Simulation summary

With r2SCAN+SOC, we obtain for Br6 Mg1 Na2 Sn1 (#146) an average volume per atom of 30 Å³/atom.
With r2SCAN meta-GGA, we obtain for O6 Pb3 Sn1 (#148) an average volume per atom of 14 Å³/atom.
Calculations on hexagonal ZnTe (#186) with HSE06 hybrid DFT yield an average volume per atom of 29 Å³/atom. In the lab, it shows a volume of 27.59 Å³/atom (diffraction).
Calculations on Mo3 N4 W1 (#156) with HISS+SOC (remark: doubtful: the cell isn't fully relaxed) yield an average volume per atom of 11 Å³/atom.
With r2SCAN meta-GGA, we obtain for Mg2CdZnTe4 (Cm) (-0.75% uniaxial strain along [010]) an average volume per atom of 33 Å³/atom.
Calculations on Ba1 Cd1 Ga1 (#194) with DFT (PBEsol) yield an average volume per atom of 29 Å³/atom.
Calculations on Cu1 Mg1 Ru1 Si1 (#216) with DFT (PBEsol) yield an average volume per atom of 13 Å³/atom.
Calculations on cubic TiS₂ (ε_biax = -0.75% in the (110) plane) with r2SCAN meta-GGA yield an average volume per atom of 19 Å³/atom. As measured, unstrained TiS2 (C2/m) has a volume of 39.12 Å³/atom (diffraction).
With DFT-LDA, we obtain for hexagonal NbB₂ an average volume per atom of 9 Å³/atom.
With optB88-vdW, we obtain for Al2 Pt1 Ru1 (#123) an average volume per atom of 14 Å³/atom.
Calculations on Fe1 Pd1 (#141) (ε_biax = +0.5% in the (001) plane) with r2SCAN meta-GGA yield an average volume per atom of 14 Å³/atom.
With r2SCAN meta-GGA, we obtain for Cu1 Na2 Rb1 S2 (#139) an average volume per atom of 27 Å³/atom.
Calculations on Sc2 Ta1 Zn6 (#191) with optB88-vdW yield an average volume per atom of 17 Å³/atom.
With DFT (PBEsol), we obtain for Ag1 Ga1 Te2 (#166) an average volume per atom of 24 Å³/atom. Measurements on Ag1 Ga1 Te2 (I-42d) find a volume of 29.51 Å³/atom (diffraction).
With MACE-MPA-0 (machine-learned potential), we obtain for Ag1 Al4 (#187) an average volume per atom of 17 Å³/atom.
With r2SCAN meta-GGA, we obtain for Co3 Se4 V1 (#215) an average volume per atom of 19 Å³/atom.
With rev-vdW-DF2, we obtain for Mo1 Ni2 Pt1 (#139) an average volume per atom of 13 Å³/atom.
Calculations on Cu2MgSiSe2Te2 (C2) with DFT (PBEsol) yield an average volume per atom of 24 Å³/atom.
With PET-OMat-S (machine-learned potential), we obtain for Au1 La1 Mg1 Zn1 (#44) an average volume per atom of 23 Å³/atom.
Calculations on Si2 Sn1 (#156) (ε_biax = +2.4% in the (0001) plane) with DFT (PBEsol) yield an average volume per atom of 25 Å³/atom.
Calculations on Si (Ia-3) (+0.5% biaxial strain in the (111) plane) with vdW-DF2 yield an average volume per atom of 20 Å³/atom. In experiments on unstrained Si (Ia-3), the volume is 18.26 Å³/atom (diffraction).
Calculations on Cu1 Pt7 (#225) with HSE06 hybrid DFT yield an average volume per atom of 15 Å³/atom. In experiments on it, the volume is 14.77 Å³/atom (diffraction).
Calculations on Ge1 O8 Sr1 Ta2 (#12) with DFT (PBEsol) yield an average volume per atom of 15 Å³/atom.
With DFT-LDA, we obtain for RbKS (F-43m) an average volume per atom of 33 Å³/atom.